r2SCAN predicts that vanadyl trifluoride (VOF3) in No. 88 has a volume of 13.3 Å³/atom. When VOF3 (P21/c) is measured, the volume is 13.02 Å³/atom (183 K, diffraction).